Within r²SCAN+rVV10, FeAl2O4 (iron aluminate) in Fd-3m is found to have a volume of 9.6 Å³ per atom. Measurements on it find a volume of 9.69 Å³/atom (diffraction). half-Heusler BiPdGd was studied in r²SCAN+D4, where its spin moment of Gd equals 7.07 μB. Within r²SCAN+rVV10, CdCl2-type nickel iodide is found to have a spin moment of Ni of 1.40 μB. In the lab, it shows an ordered moment of 1.6 μB (for Ni, at 4.2 K). Within PBE0, K2Si4O9 (potassium tetrasilicate) in P6_3/m is found to have a lattice constant a of 6.636 Å and a lattice constant c of 9.534 Å. As measured, K2Si4O9 (P63/m) has a = 6.612, c = 9.51 Å (high-pressure phase K2SiSi3O9). Within HSEsol, K2ReH9 in P-62m is found to have a lattice constant a of 9.430 Å and a lattice constant c of 5.488 Å. Experimentally, K2ReH9 (P-62m) has a = 9.585, c = 5.532 Å (powder, synchrotron X-ray diffraction). Within vdW-DF3-opt2, PrB6 (praseodymium hexaboride) in Pm-3m is found to have a formation energy of -0.49 eV per atom. BiCsGeS4 in P2_1/c was studied in B3LYP, where its calculated least direct gap equals 3.58 eV. L12 PbPd3 was studied in GGA-PBEsol, where its lattice constant a equals 4.037 Å. When it is measured, a = 4.022 Å (ordered Cu3Au type). B2 ScRh in Pm-3m was studied in vdW-DF3-opt2, where its lattice constant a equals 3.200 Å. In experiments on it, a = 3.206 Å (CsCl type). TiOCl (titanium(III) oxychloride) in Pmmn was studied in LDA, where its elastic constant C33 equals 33.0 GPa, its elastic constant C44 equals 15.7 GPa and its elastic constant C66 equals 50.0 GPa. alpha-KNO3 in Pnma was studied in r²SCAN0, where its volume equals 15.5 Å³ per atom. As measured, it has a volume of 15.96 Å³/atom (298 K, diffraction). Within GGA-PBE, CuBaB2O5 in C2 (remark: in its own antiferromagnetic order) is found to have a net magnetic moment of 0.00 μB per atom. scheelite SrWO4 in I41/a was studied in RPBE, where its highest phonon at Γ with LO-TO splitting equals 891 cm⁻¹. Within r²SCAN+D4, neighborite (sodium magnesium fluoride) is found to have a lattice constant a of 5.473 Å, a lattice constant b of 7.607 Å and a lattice constant c of 5.308 Å. As measured, it has a = 5.486, b = 7.66, c = 5.354 Å (250 K, diffraction, on the paper's own axes). kotoite-type magnesium orthoborate was studied in r²SCANh (remark: of the electrons alone, at long wavelengths), where its refractive index equals 1.64 and its birefringence equals 0.0183. As measured, it has a refractive index of 1.6527 (at 589 nm, least principal value, 298 K). wurtz-stannite GaCd2AgS4 was studied in r²SCAN0, where its calculated band gap equals 3.22 eV. Measurements on GaCd2AgS4 (Pmn21) find a band gap of 2.28 eV (single crystal, 297 K, optical absorption edge). Within RPBE, Ba6Al4B14O33 in P-1 is found to have a formation energy of -2.61 eV per atom. Within optB86b-vdW, CdTmCsTe3 in Cmcm is found to have a lattice constant a of 4.446 Å, a lattice constant b of 16.699 Å and a lattice constant c of 11.660 Å. Measurements on it find a = 4.457, b = 16.824, c = 11.696 Å (293 K, diffraction, on the paper's own axes). Within rVV10, AlTi2C MAX phase is found to have a lattice constant a of 3.075 Å and a lattice constant c of 13.725 Å. Experimentally, it has a = 3.04, c = 13.6 Å (MAX phase). Within GGA-PBE, B1 potassium hydride is found to have a volume of 23.1 Å³ per atom. Experiment gives it a volume of 23.15 Å³/atom (diffraction). Within r²SCAN0, defect chalcopyrite zinc thiogallate in I-4 is found to have a formation energy of -0.97 eV per atom. Within r²SCAN0, cubic aluminum nitride in F-43m is found to have a calculated least direct gap of 6.86 eV. In experiments on AlN (F-43m), the smallest direct gap is 5.93 eV (film, spectroscopic ellipsometry). rock-salt YN in Fm-3m was studied in PET-MAD (a learned potential that was trained on r²SCAN), at its own relaxed structure and not DFT's, where its volume equals 14.8 Å³ per atom. Experiment gives it a volume of 14.50 Å³/atom (diffraction). Within r²SCAN+rVV10, YSAG (yttrium scandium aluminum garnet) is found to have a lattice constant a of 12.303 Å. When it is measured, a = 12.271 Å (garnet).